Calculated properties

According to PBEsol+SOC, Sr$_2$Fe$_2$OSe$_2$F$_2$ [I4/mmm] (P = 12 GPa) has a magnetization M of 0.74 μB/atom. In experiments on unstrained BaTiO3 (P4mm), the smallest direct gap is 3.05 eV (298 K, optical absorption). According to optB88-vdW, rhombohedral BaTiO$_3$ (uniaxially strained by -0.8% along [1$\bar{1}$00]) has a calculated E$_g$ (direct) of 2.584 eV. At the PBEsol level, Ag$_2$CdGeS$_2$Se$_2$ [Fmm2] (remark: without LO-TO splitting) shows a maximum zone-center phonon frequency (no LO-TO splitting) of 339 cm⁻¹. According to HSE06, MgAg$_3$ intermetallic [I4/mmm] has a calculated band gap of 0.00 eV. According to r²SCAN+rVV10, GaAl$_3$BP$_5$ [R3m] (biaxially strained by +1% in the (0001) plane) has a mean atomic volume of 18.9 Å^3/atom. At the HSE06 level, Ta$_2$W$_3$C$_2$N$_3$ [P3m1] shows a calculated band gap of 0.00 eV. At the optB88-vdW level, HfSn$_3$S$_5$Se$_3$ [R3m] shows an electron band mass of 0.43 m₀. According to r2SCAN, LaNb2Al4 [I4/mmm] has a lattice constant a of 7.044 Å, a c-axis length of 5.476 Å, a D$_{calc}$ of 5.289 g/cm3 and a mean nearest-neighbor separation of 2.766 Å. According to HSE06, Al$_2$PSb [P3m1] (uniaxially strained by -3% along [11$\bar{2}$0]) has a calculated E$_g$ (direct) of 0.780 eV. In experiments on FeSnF6 (R-3), a = 5.27, c = 14.063 Å (diffraction). At the r2SCAN level, iron tin fluoride (FeSnF$_6$) [R$\bar{3}$] shows a D$_{calc}$ of 4.359 g/cm3, a mean nearest-neighbor separation of 1.992 Å, a c-axis length of 14.08 Å and an average of the 6 shortest interatomic distances from the Fe site of 2.047 Å. According to PET-MAD-S 1.6 (machine-learned potential), AlB$_4$N$_3$P$_2$ [Imm2] (remark: without LO-TO splitting) has a maximum zone-center phonon frequency (no LO-TO splitting) of 1017 cm⁻¹. According to HSE06, ZrWS$_2$Te$_2$ [P3m1] (cell parameters taken from TiWS$_2$Te$_2$) has a DOS near E$_F$ (about ±0.2 eV) of 0.314 states/eV per atom. According to PBEsol, Mg6TaNbN6 [Amm2] has a highest phonon frequency at q = 0 for the cell used in the calculation of 844.2 cm⁻¹ and a formation energy referenced to the Cmcm phases of Mg$_3$TaN$_3$ and Mg$_3$NbN$_3$ of 0.046 meV/atom. At the LDA level, NaMoCl6 [R-3] shows a magnetization M of 0.13 μB/atom. At the r2SCAN level, BaAu2SiTe3Se [P1] (-0.8% uniaxial strain along [100]) shows a lowest q = 0 optical phonon frequency ν$_{opt}$ (minus sign if imaginary) of 20.56 cm⁻¹. According to PET-OMAD-S (machine-learned potential), potassium indium sulfide (KInS$_2$) [I$\bar{4}$m2] has a second-order elastic constant C$_{44}$ of 12.11 GPa, a Poisson's ratio (Hill) of 0.301, a polycrystalline longitudinal sound velocity of 3.848 km s⁻¹, a transverse sound velocity v$_t$ of the polycrystalline aggregate of 2.052 km s⁻¹ and a Debye temperature derived from elastic moduli of 231.9 K. At the r²SCAN+D3(BJ) level, CsRbAsBr$_5$ [Imm2] (remark: doubtful) shows an electron band mass of 0.67 m₀. According to PBEsol, HgF2 [Fm-3m] has an isotropic shear modulus μ (Hill approximation) of 15.83 GPa, a Young's modulus E in the Hill approximation of 45.17 GPa, a second-order elastic constant C$_{11}$ of 152.4 GPa, a second-order elastic constant C$_{12}$ of 77.47 GPa, a second-order elastic constant C$_{44}$ of 8.11 GPa and a highest phonon frequency at q = 0 for the cell used in the calculation of 363.8 cm⁻¹. At the r2SCAN level, Cs2RbKF4 [P2/m] shows a mean atomic volume of 23.7 Å^3/atom. According to PBEsol, LaAlCO [R$\bar{3}$m] has a Debye temperature derived from elastic moduli of 509.9 K. According to HSE06+D3(BJ), In$_3$GaSe$_2$S$_2$ [Cm] (remark: without LO-TO splitting) has a maximum zone-center phonon frequency (no LO-TO splitting) of 304 cm⁻¹. At the r2SCAN level, lithium yttrium telluride (LiYTe$_2$) [I4$_1$/amd] shows an electron band mass of 0.34 m₀. According to evGW0@PBEsol, Sr3La2O5Te [P4/mmm] has a calculated E$_g$ (direct) of 2.235 eV and a median optical transition energy E$_{med}$ of 7.285 eV. At the LDA level, Na$_3$NbS$_2$Se$_2$ [Fmm2] shows a calculated band gap of 1.34 eV.